| crystal | symmetry | system | theory | result | measured |
|---|---|---|---|---|---|
| (001) Ti₂V₃C₄ surface | C2/m | - | DFT-r2SCAN | E_vac − E_F 3.07 eV | - |
| Pd₅Si₂ | C2/c | - | DFT-r2SCAN | formation energy -0.60 eV atom⁻¹ | - |
| LuAuO₂ | R3̄m | - | DFT-r2SCAN | net spin moment 0.00 μB per atom | - |
| AsSeS5 | P1 | - | evGW0 from r2SCAN | minimum direct band gap (evGW0) 3.60 eV | - |
| BeGeAs₂ | I4̄2d | - | r2SCAN+rVV10 | interband spacing to the next-higher band at the electron band edge 0.17 eV; smallest energy separation to the next band among states near the valence band maximum 0.00 eV; smallest principal effective mass of holes 0.31 m0; maximum eigenvalue of the hole effective-mass tensor 0.33 m0; abs(E_v↑ − E_v↓) 0.00 eV; energy separation to the next band at the valence band maximum 0.00 eV | - |
| (110) K₄ThO₄ surface | P4̄2₁c | - | HSE06, as a correction to r2SCAN+rVV10 | HSE06 ionisation potential (IP) 3.71 eV; electron affinity χ of the lowest-energy surface calculated with HSE06 0.01 eV | - |
| Ag₂SnTe₃ | Cc | - | DFT-r2SCAN | net spin moment 0.00 μB per atom | - |
| HfCo₃ | Pm3̄m | - | DFT-r2SCAN | maximum local magnetic moment 1.21 μB; J_s 0.64 T; modulus of the electron spin polarization P(E_F) 94 % | HfCo3 (C15, Fd-3m): saturation moment per atom 0.09 μB |
| MgVO₃ | P1̄ | element: O, face: (1 0 -1) | r2SCAN+U | formation energy of a surface O vacancy 3.88 eV | - |
| Nb3W5 | R-3m | - | DFT-r2SCAN | formation energy -0.06 eV atom⁻¹ | - |
| (010) Ag₄HgGe₂S₇ surface | Cc | - | the study of adsorption in HSE06 (starting from r2SCAN's structures) | HSE06 adsorption energy of CO -0.28 eV | - |
| TlCaCl₃ | Cmcm | - | a hybrid's calculation of manganese's light (HSE06 ΔSCF on r2SCAN+U's structure, scaled to measurement) | E_em(Mn²⁺) 2.091 eV | - |